DFT results

## half-Heusler yttrium platinum bismuth
revPBE results
remark: without LO-TO splitting
top optical phonon: 151 cm-1

## GaMn2CrN (space group P4/mmm, no. 123)
DFT (PBE) results
density of states within about 0.2 eV of the Fermi level: 0.778 states/eV per atom
spin polarisation near the Fermi level: -13.07 %
largest spin moment on one atom: 1.908 μB

## MoCu (space group R-3m)
PW91 results
volume: 14.2 Å³/atom

## NbCrCSi (space group R3m, no. 160)
vdW-DF-cx results
net moment: 0.11 μB/atom

## InB3P4 (space group P-43m, no. 215)
AM05 results
bulk modulus: 122 GPa

## HfTaCSn (space group Pmm2, no. 25)
DFT (PBE) results
density of states within about 0.2 eV of the Fermi level: 0.677 states/eV per atom
mean Fermi velocity: 3.150 10⁵ m/s

## Ge3Si (space group R-3m)
DFT (PBE) results
remark: doubtful: the gap is so narrow that the bands may be inverted
hole mass (harmonic mean over directions): 0.053 m_e

## Zn2AgMg (space group Fm-3m, no. 225)
PET-MAD-S 1.6 (machine-learned potential) results
remark: without LO-TO splitting
top optical phonon: 250 cm-1

## SiTi (space group I-4m2), on the lattice of SiGa
DFT (PBEsol) results
remark: doubtful
mean distance to the nearest neighbour: 2.569 Å

## MoCrSnSe6 (space group P3m1, no. 156)
rev-vdW-DF2 results
energy of formation: -0.33 eV/atom

## lead(II) titanate (space group P6_3/mmc, no. 194)
DFT (PBEsol) results
volume: 12.5 Å³/atom
experimental value: PbTiO3 (P4mm): volume 12.68 Å³/atom (298 K, diffraction)

## AlInN2 (space group R3m, no. 160)
WC results
volume: 13.1 Å³/atom

## Mo2STe3 (space group Imm2, no. 44), +1% biaxial strain in the (010) plane
optB88-vdW results
remark: doubtful: the gap is so narrow that the bands may be inverted
mean electron mass: 0.66 m_e

## MgZnO2 (space group P-6m2)
r2SCAN+D3(BJ) results
mean electron mass: 0.28 m_e

## ZrHfMgSrO6 (space group Pmm2, no. 25), at 2 GPa
DFT (PBEsol) results
longest distance from Mg to its first shell of neighbours: 2.076 Å
change in volume: -1.419 %

## Zr2SrBaO6 (space group Amm2, no. 38), +0.75% uniaxial strain along [010]
DFT (PBEsol) results
volume: 14.5 Å³/atom